DFT results

1. Pt: PET-MAD-S 1.6 (machine-learned potential) shear modulus (VRH average) 29.00 GPa, Young's modulus (Voigt–Reuss–Hill average) 83.25 GPa, elastic constant C11 242.2 GPa, elastic constant C12 201.1 GPa, elastic constant C44 36.51 GPa, ν_VRH 0.435; vs lab value: shear modulus = 61 GPa (fcc), Young's modulus = 168 GPa (293 K), C11 = 346.7 GPa (single crystal, 300 K), C12 = 251 GPa (fcc), C44 = 76.5 GPa (single crystal, 300 K), Poisson's ratio = 0.39 (fcc, 293 K)
2. MnFePtPd₉ in P3m1, No. 156, on the lattice of MnFePtNi9: DFT (PBE) average DOS within approximately ±0.4 eV of the Fermi level 0.908 states/eV per atom, spin polarization near the Fermi level 0.67 %, maximum site-projected spin moment 3.413 Bohr magnetons
3. SiSe2 in C2: DFT (PBE) (remark: doubtful: it includes the strain energy of another functional's geometry) formation energy -0.3 eV/atom; vs lab value: SiSe2 (Ibam): formation enthalpy = -180 kJ/mol, or -0.61 eV/atom (298 K, thermochemical tables)
4. MnAs2F12 in I-42d: PBE+U a-axis lattice constant 7.666 angstrom, cell parameter along the c axis 15.64 angstrom; vs lab value: a = 7.508, c = 15.444 Å (293 K)
5. SnZnO2 in R3m: HSE06@PBE theoretical bandgap 1.4 eV
6. InGa₅Sc₂N₈ in P4̄2m, No. 111, +2% uniaxial strain along [001]: DFT (PBEsol) average Poisson strain -0.766 %
7. RuCoNi₂Si₈ in Cmmm, No. 65, +1.5% biaxial strain in the (001) plane: DFT (PBE) average DOS within approximately ±0.4 eV of the Fermi level 0.282 states/eV per atom, ΔE vs. the undeformed cell 3.882 meV per atom, average of the two in-plane principal stresses (tension taken as positive) 3.125 GPa
8. GaN, -1.5% biaxial strain in the (11-20) plane: MACE-MPA-0+D3(BJ) (machine-learned potential) mean atomic volume 11 Å3/atom; vs lab value: unstrained GaN (P63mc): volume = 11.52 Å³/atom (diffraction)